DFT results

Zr4S3SeTe4 in P3m1 by r2SCAN+rVV10 -> volume 28 Å³/atom
Au2HgGeTe4 in I-42m, -0.5% uniaxial strain along [100] by GGA-PBEsol -> density of states within about 0.2 eV of the Fermi level 0.170 states/eV per atom, energy relative to the unstrained cell 0.062 meV/atom, uniaxial stress, positive in tension -0.122 GPa
ordered Sn₀.₅Ge₀.₄Si₀.₁ in Imm2, +0.75% [001]/[100] shear strain by LDA -> calculated band gap 0.0 eV
β-cristobalite SiO2 in I-42d, -0.8% biaxial strain in the (001) plane by HSE06 -> volume 15 Å³/atom; vs expt.: unstrained SiO2 (P3221): volume = 12.56 Å³/atom (298 K, diffraction)
pyrite-type GeN2 in Pa-3 by r²SCAN -> volume 9 Å³/atom
ZnWF6 in R-3 by r²SCAN -> volume 13 Å³/atom
ordered In₀.₂Ga₀.₈P in I-4m2 by r2SCAN+SOC -> calculated smallest direct gap 1.705 eV
Ag₂AsS₃ in Imm2, ε_biax = -3% in the (100) plane by HSE06 (remark: doubtful: it relaxed to a cell whose proportions differ from the given one's by over 8%) -> volume 22 Å³/atom
HgAg₂GeSe₂Te₂ in Fmm2, -1.5% [100] uniaxial strain by LDA -> volume 28 Å³/atom
Nb₂ZrSi₂C₅ in P3m1 by HSE06 -> lowest optical phonon at the zone centre (negative if imaginary) 39.79 cm⁻¹
BaYSe2F in P4/mmm, -2% biaxial strain in the (001) plane by GGA-PBEsol -> energy relative to the unstrained cell 10.75 meV/atom, mean in-plane stress, positive in tension -3.416 GPa
SnNi₈ in I4/mmm, ε_biax = +1.5% in the (001) plane by r²SCAN -> net moment 0.5 μB/atom